First-principles data

Compound & Space group & Functional & Remark & Result & experiment \\
\hline
Gd$_{2}$Rh$_{6}$B & #123 & r2SCAN & - & highest magnetic moment on any atom 7.01 μ_B; magnetization 1.18 T; absolute spin polarisation at the Fermi level 8 %; energetic preference for ferromagnetism over the lowest-lying alternative ordering 1 meV per magnetic atom & - \\
iron(II) oxide (FeO) & #166 & r2SCANh & - & highest magnetic moment on any atom 3.49 μ_B; magnetization 0.00 T; energetic preference for ferromagnetism over the lowest-lying alternative ordering -13 meV per magnetic atom & FeO (Fm-3m): ordered moment 4.03 μB (for Fe, for the composition Fe₀.₉₉O, at 8 K, by neutron diffraction, on a powder) \\
uranium tetraaluminide (UAl$_{4}$) & #74 & PBE & - & highest magnetic moment on any atom 2.02 μ_B; magnetization 0.00 T; absolute spin polarisation at the Fermi level 0.0 %; energetic preference for ferromagnetism over the lowest-lying alternative ordering -69 meV per magnetic atom & - \\
Li4FeSb2 & P-4m2 & r2SCAN & - & highest magnetic moment on any atom 2.99 μ_B; magnetization 0.00 T; absolute spin polarisation at the Fermi level 0.0 %; energetic preference for ferromagnetism over the lowest-lying alternative ordering -195 meV per magnetic atom & - \\
Na$_{2}$Mn$_{4}$CdP$_{4}$ & #25 & r2SCAN & - & highest magnetic moment on any atom 3.84 μ_B; magnetization 0.00 T; energetic preference for ferromagnetism over the lowest-lying alternative ordering -485 meV per magnetic atom & - \\
MgMn(CO$_{3}$)$_{2}$ & #155 & r2SCAN+U & - & highest magnetic moment on any atom 4.30 μ_B; magnetization 0.00 T; energetic preference for ferromagnetism over the lowest-lying alternative ordering -6 meV per magnetic atom & - \\
Mn$_{7}$O$_{8}$ & #111 & r2SCAN+U & - & highest magnetic moment on any atom 4.01 μ_B; magnetization 0.17 T; energetic preference for ferromagnetism over the lowest-lying alternative ordering -95.5 meV per magnetic atom & - \\
CuNi$_{2}$F$_{6}$ & #136 & r2SCAN & - & highest magnetic moment on any atom 1.69 μ_B; magnetization 0.00 T; energetic preference for ferromagnetism over the lowest-lying alternative ordering -32 meV per magnetic atom & - \\
MnOF$_{2}$ & #127 & r2SCAN+U & - & highest magnetic moment on any atom 2.87 μ_B; magnetization 0.68 T; absolute spin polarisation at the Fermi level 100 %; energetic preference for ferromagnetism over the lowest-lying alternative ordering 110.4 meV per magnetic atom & - \\
CuFeF5 & C2/c & PBE & - & highest magnetic moment on any atom 3.81 μ_B & - \\
U$_{2}$PS & #166 & r2SCAN+rVV10 & - & highest magnetic moment on any atom 2.23 μ_B; magnetization 0.69 T; absolute spin polarisation at the Fermi level 8 %; energetic preference for ferromagnetism over the lowest-lying alternative ordering 19 meV per magnetic atom & - \\
EuYbAs & #139 & r2SCAN & - & highest magnetic moment on any atom 6.93 μ_B; magnetization 0.00 T; absolute spin polarisation at the Fermi level 0.0 %; energetic preference for ferromagnetism over the lowest-lying alternative ordering -41 meV per magnetic atom & - \\
YFe$_{2}$Rh$_{3}$Sb$_{3}$ & #44 & r2SCAN & - & highest magnetic moment on any atom 3.36 μ_B; magnetization 0.46 T; absolute spin polarisation at the Fermi level 100 %; energetic preference for ferromagnetism over the lowest-lying alternative ordering 53 meV per magnetic atom & - \\
Co$_{2}$In$_{2}$Cr$_{7}$S$_{16}$ & #160 & r2SCAN & - & highest magnetic moment on any atom 2.79 μ_B; magnetization 0.41 T; energetic preference for ferromagnetism over the lowest-lying alternative ordering -14 meV per magnetic atom & - \\
Mn$_{4}$Rh$_{4}$PdSb & #12 & r2SCAN+rVV10 & - & highest magnetic moment on any atom 4.00 μ_B; magnetization 1.51 T; absolute spin polarisation at the Fermi level 74 %; energetic preference for ferromagnetism over the lowest-lying alternative ordering 6.2 meV per magnetic atom & - \\
NaV$_{2}$O$_{4}$ & #62 & r2SCAN+U & - & highest magnetic moment on any atom 1.41 μ_B; magnetization 0.49 T; energetic preference for ferromagnetism over the lowest-lying alternative ordering 9 meV per magnetic atom & - \\
ThNiP & #187 & r2SCAN & - & highest magnetic moment on any atom 0.13 μ_B; magnetization 0.10 T; absolute spin polarisation at the Fermi level 21 %; energetic preference for ferromagnetism over the lowest-lying alternative ordering 6 meV per magnetic atom & - \\
Na5Cu2Ni3O10 & C2/m & r2SCAN+U & the magnetic order is undecided & highest magnetic moment on any atom 1.01 μ_B; magnetization 0.06 T; energetic preference for ferromagnetism over the lowest-lying alternative ordering -1 meV per magnetic atom & - \\
NbCoRhAl & #216 & r2SCAN & - & highest magnetic moment on any atom 1.66 μ_B; magnetization 0.41 T; absolute spin polarisation at the Fermi level 99 %; energetic preference for ferromagnetism over the lowest-lying alternative ordering 32 meV per magnetic atom & - \\
BiCoIrO6 & P312 & r2SCAN & - & highest magnetic moment on any atom 0.86 μ_B; magnetization 0.00 T; energetic preference for ferromagnetism over the lowest-lying alternative ordering -47 meV per magnetic atom & - \\
LiCr5Se8 & C2/m & r2SCAN & - & highest magnetic moment on any atom 2.98 μ_B; magnetization 0.61 T; energetic preference for ferromagnetism over the lowest-lying alternative ordering 11 meV per magnetic atom & - \\
iron(III) fluoride (FeF$_{3}$) & #212 & r2SCAN+U & - & highest magnetic moment on any atom 4.08 μ_B; magnetization 0.00 T; energetic preference for ferromagnetism over the lowest-lying alternative ordering -104 meV per magnetic atom & FeF3 (Fd-3m): ordered moment 3.32 μB (for Fe, by neutron scattering); FeF3 (R-3c): saturation magnetisation 0.00402 T (300 K, weak ferromagnetic moment) \\
U$_{3}$Ni$_{3}$Bi$_{4}$ & #220 & r2SCAN & - & highest magnetic moment on any atom 2.20 μ_B & - \\
Mn2PtBe3 & P63/mmc & PBE & - & highest magnetic moment on any atom 3.10 μ_B; magnetization 0.00 T; absolute spin polarisation at the Fermi level 0.0 %; energetic preference for ferromagnetism over the lowest-lying alternative ordering -270 meV per magnetic atom & - \\